## InAlPBi (Pm, No. 6)
LDA results
remark: doubtful
shear modulus (Hill average): 24.36 GPa
Young's modulus (Hill average): 63.85 GPa
Poisson's ratio (Hill average): 0.310
longitudinal speed of sound in a polycrystal: 3.929 km/s
transverse speed of sound in a polycrystal: 2.060 km/s
elastic Debye temperature: 227.0 K

## TiMoCN (P3m1, No. 156)
PET-OMAD-S (machine-learned potential) results
volume: 10.0 Å³ per atom

## Y3GaO6 (R3, No. 146)
PBEsol results
computed smallest direct gap: 4.098 eV
experiment: Y3GaO6 (Cmc21): band gap 5.49 eV (powder, UV-visible absorption)

## La2YAl3O9 (Cmmm, No. 65), biaxial ε∥ = +1.2%, (001) plane
HSE06@PBE results
computed band gap: 4.74 eV

## ScInN2 (P3m1)
PBE results
electron effective mass: 0.21 electron masses

## ZnRuP2 (R3m, No. 160), biaxial ε∥ = +0.8%, (0001) plane
PBEsol results
lattice constant a: 3.752 Å
lattice constant c: 18.27 Å
density: 5.109 g/cm³
mean distance to the nearest neighbour: 2.262 Å
shortest distance from Zn to its first shell of neighbours: 2.321 Å
longest distance from Zn to its first shell of neighbours: 2.402 Å

## HfSi5N8 (F-43m, No. 216)
PET-OMAD-S (machine-learned potential) results
bulk modulus: 284 GPa

## C15 ZrV2 (Fd-3m, No. 227), biaxial ε∥ = -2.4%, (001) plane
AM05 results
volume: 15.9 Å³ per atom
experiment: unstrained ZrV2 (Fd-3m): volume 17.01 Å³/atom (diffraction)